Calculated properties

Sc2Fe5CoB2 in P4/mbm | r²SCAN | minimum iron–boron bond distance d_min 2.16 Å | minimum iron–cobalt bond distance d_min 2.46 Å | minimum scandium–boron bond distance d_min 2.53 Å
FrCuMgSe2 in Cmme | r2SCAN+rVV10 shifted to the HSE06 gap | lowest photon energy with direct absorption coefficient α_dir ≥ 1 μm⁻¹ 3.48 eV | calculated E_onset − Eg 0.22 eV | lowest photon energy with direct absorption coefficient α_dir ≥ 10 μm⁻¹ 4.24 eV | α_dir(589 nm) 0.00 per μm | photovoltaic efficiency limit of a 0.5 μm film from direct optical transitions 1.6 %
Ba3EuTa2O9 in P-3m1 | r²SCAN | bandgap calculated with spin–orbit coupling (SOC) 0.00 eV
Mg6Pd10Ag in P-31m | r²SCAN | Im ε_inter at ħω = 0.5 eV 56 | Im ε_inter at ħω = 0.75 eV 47 | Im ε_inter at ħω = 1 eV 31 | Im ε_inter at ħω = 1.25 eV 26 | Im ε_inter at ħω = 1.5 eV 19 | Im ε_inter at ħω = 2 eV 14
KTlPb2Br6 in R3 | r2SCAN+rVV10 | cell volume per atom 37.3 Å3/atom
KNaBa2I6 in R3 | r2SCAN+rVV10 | average Bader volume of K 22.2 Å^3 | average Bader volume of Na 10.4 Å^3 | average Bader volume of Ba 30.3 Å^3 | average Bader volume of I 60.6 Å^3
C7H5I2O2Re in C2/m | r2SCAN+rVV10 | cell volume per atom 15.2 Å3/atom [measured: volume = 15.91 Å³/atom (293 K, diffraction)]
Na2CuP4O12 in C2/c | r²SCAN | ΔE to next VB (same spin) 0.00 eV | E_VBM − E_VBM(opposite spin) 0.33 eV
Ag2Al5 in R-3m | r²SCAN | Im ε_inter at ħω = 3 eV 11 | Im ε_inter at ħω = 5 eV 2.5
Na2CoPd2O6 in C2/m | r2SCAN+U | E_above_hull 0.0 meV/atom | calculated density 5.32 g cm⁻³
Cs4Ce3AgS8 in R-3m | r2SCAN+rVV10 | formation energy per atom -1.73 eV/atom
Na3Li3CrBr8 in C2/m | r2SCAN+U+rVV10 | m(Cr) 3.61 Bohr magnetons